Simulation summary

Task: estimate the r²SCAN result for PdBaS2 in Cmcm.
Answer: bulk modulus B 45 GPa

Q: What does r2SCAN+rVV10 give for SiP in P63/mmc?
A: The ρ is 2.38 g/cm³, the ΔE vs. competing phases is -39 meV per atom and the energy of cohesion is 4.35 eV atom⁻¹.
Experimentally, SiP (Cmc21) has a density of 2.4 g/cm³ (powder).

Q: What does r²SCAN give for AlOs2Sm2 in Immm?
A: The ρ is 11.01 g/cm³, the ΔE vs. competing phases is 14 meV per atom and the total density of states (TDOS) at EF is 0.80 per eV per atom.

Task: estimate the PBEsol result for Sn4Pd in Ccce.
Answer: ΔEf -0.28 eV atom⁻¹
In the lab, it shows a formation enthalpy of -135 kJ/mol.

Q: What does r²SCAN give for FeYO3 in R-3c?
A: The theoretical bandgap energy is 1.69 eV.
When FeYO3 (Pnma) is measured, the band gap is 2.6 eV (n-type electrode).

Q: What does r²SCAN give for the (112) Os2Si3 surface in P-4c2?
A: The ionization potential is 4.74 eV.

Q: What does r²SCAN give for NiCuSr2N2 in P21/m?
A: The largest site-resolved magnetic moment is 0.52 μB, the spontaneous magnetization is 0.00 T and the E(lowest non-FM order) − E(FM) is -31 meV per magnetic atom.

Task: estimate the r²SCAN result for Mg3BiSb in P3m1.
Answer: ρ 4.96 g/cm³, ΔE vs. competing phases 16 meV per atom and energy of cohesion 2.40 eV atom⁻¹

Task: estimate the r²SCAN result for Fe3Nb2Si in P63/mmc.
Answer: ΔEf -0.35 eV atom⁻¹

Q: What does r²SCAN give for inverse perovskite TlCa3N?
A: The ΔEf is -0.76 eV atom⁻¹.

Q: What does r2SCAN+DMFT at 600 K with a fixed double counting, paramagnetic give for Co4YB in P6/mmm?
A: The paramagnetic DMFT band gap is 0.0 eV, the highest DMFT-calculated instantaneous local moment along the quantization axis is 1.56 μB and the maximum persistent local magnetic moment along one axis in the paramagnetic state (DMFT) is 0.76 μB.

Q: What does HSE06 give for AgCaF5 in P-1 (species: F2, floor: F2 1.2)?
A: The weight fraction released as F2 in the first step is 7.8 %.

Task: estimate the r²SCAN result for Ga2Ir3Nd in P6/mmm.
Answer: bulk modulus B 190 GPa

Q: What does r²SCAN give for the (10-1) GaAlP2O8 surface in C2?
A: The E_surf is 1.03 J/m2.

Q: What does diffusion Monte Carlo on cohesion (with LDA's fixed nodes, against r2SCAN) give for zircon-type ScPO4?
A: The DMC correction to the cohesive energy is 0.04 eV atom⁻¹.

Q: What does r²SCAN give for AlOs5Hf4 in P4/mmm?
A: The bulk modulus B is 240 GPa.

Q: What does r²SCAN give for Rh2LaB2C in I4/mmm?
A: The ΔEf is -0.67 eV atom⁻¹.

Q: What does G0W0 from r2SCAN give for Zn2MgTe3 in Cc?
A: The theoretical minimum direct gap minus fundamental gap from G0W0, excluding exciton binding is 0.00 eV.

Task: estimate the r²SCAN result for BaGeN2 in Cmce.
Answer: bulk modulus B 96 GPa

Task: estimate the LDA result for NaCl-type ThS (compare: mixture).
Answer: LDA-calculated energy gap 0.00 eV
In the lab, it shows a band gap of 0 eV (a metal, no gap).

Q: What does r2SCAN+rVV10 give for Mg4TeSe3 in I-42m?
A: The shear modulus μ is 16 GPa and the tensile modulus is 43 GPa.

Q: What does r2SCAN+rVV10 give for the (110) surface of Ga4GeSb2Se in I-42m?
A: The E_surf is 0.69 J/m2.

Task: estimate the r²SCAN result for the (100) surface of Cr2Rh5 in C2/c.
Answer: E_surf 2.58 J/m2

Q: What does r²SCAN give for Cr3GeN in P-421m?
A: The magnetic moment is 0.00 Bohr magnetons per atom.

Task: estimate the HSE06 result for PtSnTe in P213.
Answer: theoretical bandgap energy 0.27 eV

Q: What does r2SCANh give for half-Heusler TiRhSb in F-43m?
A: The ΔEf is -1.06 eV atom⁻¹.

Q: What does r²SCAN give for the (411) MnNb8 surface in I4/mmm?
A: The E_vac − EF is 4.16 eV.

Task: estimate the r²SCAN result for ZnY3N in Pnma.
Answer: atomic volume 21.3 Å³ per atom

Q: What does r²SCAN give for CoZrP in Pnma?
A: The atomic volume is 13.8 Å³ per atom.

Task: estimate the r²SCAN result for half-Heusler MgLiSb.
Answer: atomic volume 24.3 Å³ per atom

Q: What does HSE06 give for Zn2AsI in I-42d?
A: The theoretical bandgap energy is 2.24 eV.

Q: What does r²SCAN give for a (01-12) slab of berlinite (AlPO4)?
A: The ionization potential is 8.26 eV.